Simulation summary

- orthorhombic LaInO3 (Pnma): PBEsol density 7.20 g/cm³, energy above competing phases -14 meV/atom
- CaCu₂P₂ (I4/mmm): r2SCAN+rVV10 net magnetic moment 0.00 μB per atom
- Lu₂NiIn₂Sn₄(1 3 0) surface (Cmmm), no spin: r2SCAN surface energy 0.88 J/m²
- Nb₅Si₂As (I4/mcm): r2SCAN+rVV10 bulk modulus 205 GPa
- Sr3Mg16 (P63/mmc): r2SCAN net magnetic moment 0.00 μB per atom
- SrZnOS (P6₃mc): r2SCAN volume 19.2 Å³ per atom
- B2 YAg: the RPA on formation and cohesion (on r2SCAN's orbitals) formation energy by the RPA -0.32 eV per atom, cohesive energy by the RPA 3.83 eV per atom [lab value: formation enthalpy -53.6 kJ/mol]
- TiTaN (P2/m): r2SCAN formation energy -1.26 eV per atom
- MnCo₈ (I4/mmm): r2SCAN largest atomic moment 3.47 μB, magnetisation 2.09 T, size of the spin polarisation at Fermi level 52 %, lead of parallel spins over the best other order 89 meV per magnetic atom
- Mn2CoAl (F-43m), (110) surface: RPBE adsorption energy of C by RPBE 1.478 eV, adsorption energy of CH3 by RPBE 0.47 eV, adsorption energy of C less that of CH3 by RPBE 1.01 eV
- CaBiVO5 (Pbca): r2SCAN volume 14.8 Å³ per atom [lab value: volume 14.78 Å³/atom (diffraction)]
- Ni₂SnSe₃(10-12) surface (P-3m1), no spin: LDA surface energy 0.56 J/m²
- Y₃BiTe₂ (P-3m1): r2SCAN+rVV10 net magnetic moment 0.00 μB per atom
- K₂SO₃ (P-3m1): HSE06 formation energy -1.75 eV per atom [lab value: formation enthalpy -266.9 kcal/mol, or -1.929 eV/atom (hexagonal)]
- Na3La9O3(BO3)8 (P-62m): r2SCAN density 5.11 g/cm³, energy above competing phases -8 meV/atom, cohesive energy 6.73 eV/atom
- ScZr₅N₄ (C2/m): r2SCAN surface energy of the lowest termination of the easiest face at the N-rich limit 1.53 J/m², work function of the lowest termination of the easiest face at the N-rich limit 3.30 eV